According to GGA-PBE, AlGaP$_2$(11$\bar{2}$0) (space group #160) (3.9 Å thick film) has a γ$_{surf}$ of 0.6 J m-2. At the HSEsol level, Al$_2$NP (space group #156) shows a calculated E$_g$^dir of 0.185 eV. According to GGA-PBEsol, WMoSi4 (space group P4/mmm) (remark: doubtful: it includes the strain energy of another functional's geometry) has a heat of formation of -0.5 eV/atom. According to GGA-PBE, MoSi2-type AlAu2 (space group I4/mmm) has a density of states within about 0.2 eV of the Fermi energy of 0.234 states/eV per atom and an average electron speed at the Fermi level of 11.67 10⁵ m/s. According to GGA-PBEsol, the (11-20) surface of Al2PSb (space group P3m1) (8.2 Å film) has an E$_{vac}$ − E$_{VBM}$ of 5.2 eV. According to optB86b-vdW, a 2D form of portlandite (CaH$_2$O$_2$) (number of layers: 1) has a calculated band gap E$_g$ of 3.4 eV. At the r2SCAN meta-GGA level, the point defect $\mathrm{I_{Se}}$ in Hg$_2$SSe (space group #156) (on 1 of 9 sublattice sites) shows a lattice parameter along the a axis of 4.319 angstrom, a unit-cell parameter c of 7.076 angstrom, a doped-site bond distance d$_{avg}$, averaged over the 4 nearest neighbours of 3.089 angstrom and a lattice volume change on a per-atom basis of 2.287 %. According to PBE+D3(BJ), a 2D form of ZrHfS$_2$Se$_2$ (space group #8) (number of layers: 1) has a cleavage energy E$_{cl}$ of 0.4 J m-2. At the AM05 level, the point defect $\mathrm{Cd_{Al}}$ (site 2 of 2) in Zr$_2$Al$_4$C$_5$ (space group #166) (Cd doping level: 25%) shows a density of states within about 0.4 eV of the Fermi energy of 0.332 states/eV per atom. According to GGA-PBE, Al3Nb3N8 (space group P-6) has a calculated band gap E$_g$ of 0.5 eV. At the PBE0@PBE level, the (100) surface of monoclinic ZrO2 (space group P21/c) (5.1 Å film) shows an electron affinity of 3.0 eV. As measured, ZrO2 (phase not stated) has an electron affinity of 2.5 eV. According to GGA-PBE, the (11-20) surface of FePtNi2 (space group P-6m2) (7.9 Å film) has a calculated band gap E$_g$ of 0.0 eV. At the GGA-PBEsol level, the point defect $\mathrm{F_{O}}$ (6-fold site) in tetragonal barium metaplumbate (space group #140) (F doping level: 16.7%) shows a lattice parameter along the a axis of 6.047 angstrom, a unit-cell parameter c of 9.076 angstrom, a doped-site bond distance d$_{avg}$, averaged over the 2 nearest neighbours of 2.389 angstrom and a lattice volume change on a per-atom basis of 6.074 %. At the GGA-PBE level, the (100) surface of Hf5NbN6 (space group C2/m) (4.7 Å film) (remark: doubtful: it includes the strain energy of another functional's geometry) shows a γ$_{surf}$ of 2.8 J m-2. At the rev-vdW-DF2 level, Mo$_3$WNb$_2$S$_6$Se$_6$ (space group #189) shows an energy of mixing ΔE$_{mix}$ (reference states: WMoS$_2$Se$_2$ and NbMoS$_2$Se$_2$, both in space group P$\bar{6}$m2) of -4.475 meV atom⁻¹. According to r2SCAN meta-GGA, L10 NiPt (space group P4/mmm) has a total magnetic moment per atom of 0.6 μ_B/atom. Experiment gives Ni0.5Pt0.5 (alloy, Fm-3m) a saturation moment per atom of 0.22 μB (average moment per atom).